First-principles data

| formula | symmetry | system | theory | net magnetization [μB per atom] | lab value |
|---|---|---|---|---|---|
| Zn2EuSb2 | P-3m1, trigonal | at 6 GPa | DFT-r2SCAN | 1.4 | Zn2EuSb2 (trigonal CaAl2Si2-type, P-3m1) at ambient pressure: saturation moment per atom 1.44 μB (single crystal, in a saturating field, 2 K, SQUID magnetometry) |
| SrRuO3 | I4/mcm | +0.75% uniaxial strain along [100] | DFT-PBEsol | 0.3 | unstrained SrRuO3 (orthorhombic perovskite, Pnma): saturation moment per atom 0.28 μB |
| RuHfSr2O6 | C2/m, monoclinic | -1% biaxial strain in the (001) plane | DFT-PBE | 0.2 | - |
| MnCaN2 | P6_3/mmc, hexagonal | spins alternating (10-10) planes | DFT-PBEsol | 0.0 | - |
| VNbO4 | I-4m2 | -2.25% uniaxial strain along [001] | DFT-r2SCAN | 0.3 | - |
| AlZnMn2 | P4/mmm, tetragonal | +1.6% uniaxial strain along [001] | DFT-PBE | 1.3 | - |
| PtVSe4 | C2/m, monoclinic | +2.4% biaxial strain in the (100) plane, other dimensions held | PBE+D3(BJ) | 0.2 | - |
| VMoS3Te | P3m1, trigonal | +2.4% biaxial strain in the (0001) plane, other dimensions held | PBE+D3(BJ) | 0.1 | - |